## wurtzite aluminum antimonide in P6₃mc
DFT (PBE) results
lowest optical-branch frequency at the BZ center (negative for an imaginary mode): 47.93 cm-1

## HfCo₂ in Fd-3m, pressurized to 12 GPa
r2SCAN meta-GGA results
average volume per atom: 12.4 Å³ per atom
experimental value: HfCo2 (Fd-3m) at ambient pressure: volume = 13.68 Å³/atom (diffraction)

## moissanite-6H (silicon carbide), (10-10) biaxial strain, ε = +2%
Tersoff (force field) results
average volume per atom: 10.7 Å³ per atom
experimental value: unstrained SiC (6-layer polytype, P63mc): volume = 10.36 Å³/atom (diffraction)

## CdZnGa₄O₈ in F-43m, pressurized to 10 GPa
DFT (PBEsol) results
unit-cell edge length a: 8.362 Å
crystallographic density D_x: 6.641 g/cm3
average nearest-neighbour interatomic distance: 1.970 Å
shortest O–neighbor distance in the first coordination shell: 1.956 Å
first-shell O bond distance (max.): 2.063 Å
ΔV/V_0: -4.886 %

## Be3ZnSe4 in P-43m
DFT (PBE) results
formation enthalpy: -0.75 eV/atom

## ZrTi2GeO8 in Cm, +4.5% shear strain between [100] and [010]
DFT-LDA results
strain energy: 2.546 meV atom⁻¹
tangential stress: 1.567 GPa

## SiGe in Cm
GFN1-xTB (tight binding) results
average volume per atom: 23.2 Å³ per atom

## Ag₂Ga₂SeS₃ in P1, P1 configuration, 50% heteroatomic pairs
DFT-LDA results
theoretical energy gap: 0.00 eV

## AlN (aluminum nitride), same cell size and shape as GaN
DFT (PBEsol) results
theoretical min. direct gap: 3.488 eV
experimental value: unstrained AlN (wurtzite, P63mc): band gap = 6.1 eV (0 K)

## SbAsF₆ in Pm
PET-MAD-S 1.6+D3(BJ) (machine-learned potential) results
remark: doubtful: it relaxed to a cell whose proportions differ from the given one's by over 8%; without LO-TO splitting
highest optical phonon frequency at Γ: 649 cm-1

## SiGa in Pm-3m
DFT-LDA results
formation enthalpy: 0.35 eV/atom

## NbMoS₄ in P-3m1, (0001) biaxial strain, ε = -1.6%
r²SCAN+D3(BJ) results
remark: doubtful: the average over energy may be far from the value at the Fermi level itself, and can even change the other way
DOS within ~0.4 eV of E_F: 0.337 states/eV per atom

## Ga₅ScN₆ in R3
GFN1-xTB (tight binding) results
stiffness matrix element C44: 32.55 GPa
Poisson's ratio ν_H in the Hill approximation: 0.320
longitudinal wave speed c_L in a polycrystal: 5.422 km s⁻¹
transverse sound velocity v_t of the polycrystalline aggregate: 2.792 km s⁻¹
Debye temperature (elastic): 403.6 K

## Mn₂AlAs₃ in P-6m2
DFT (PBE) results
remark: doubtful: it includes the strain energy of another functional's geometry
formation enthalpy: -0.11 eV/atom

## MgZn₃O₄ in Amm2
PBE0@PBE results
theoretical min. direct gap: 3.863 eV
experimental value: MgZn3O4 (alloy, P63mc): band gap = 3.83 eV (film, optical absorption)

## WSeO₆ in P2₁
DFT (PBEsol) results
electron effective mass m*: 0.82 mₑ

## Bi₃PO₇ in P-1, same cell size and shape as Bi₃SbO₇
HSE06@PBE results
theoretical energy gap: 3.77 eV

## natrite (sodium carbonate), (010) biaxial strain, ε = -1%
DFT (PBE) results
electron effective mass m*: 0.61 mₑ

## GeSiN₂O in P2₁, (100) biaxial strain, ε = -0.75%
r2SCAN meta-GGA results
remark: doubtful
hole effective mass (harmonic mean over directions): 1.882 mₑ

## Sc₄InN₅ in C2/m, ε_[001] = +0.8%, uniaxial
DFT (PBEsol) results
theoretical min. direct gap: 1.291 eV

## Y₃Si₂Cl in P-3m1
PET-OMAD-S (machine-learned potential) results
lowest optical-branch frequency at the BZ center (negative for an imaginary mode): 90.92 cm-1

## Mg₃Zn₃S₅Se in P3m1, ε_[11-20] = -2.25%, uniaxial
r2SCAN meta-GGA results
mean lateral strain ε_lat: 0.675 %

## Al3B5N8 in P3m1
DFT-LDA results
DOS within ~0.4 eV of E_F: 0.179 states/eV per atom

## Ge₉Si₂C₅ in Pm
PET-MAD-S 1.6 (machine-learned potential) results
bulk modulus K: 80 GPa